formula	space group	method	luminescence energy of divalent manganese [eV]
CaCTeO$_5$	Pbca	a hybrid's calculation of manganese's light (HSE06 ΔSCF on r2SCAN+U's structure, scaled to measurement)	2.274
MoMg$_3$N$_4$	Pmn2$_1$	a hybrid's calculation of manganese's light (HSE06 ΔSCF on r2SCAN+U's structure, scaled to measurement)	2.016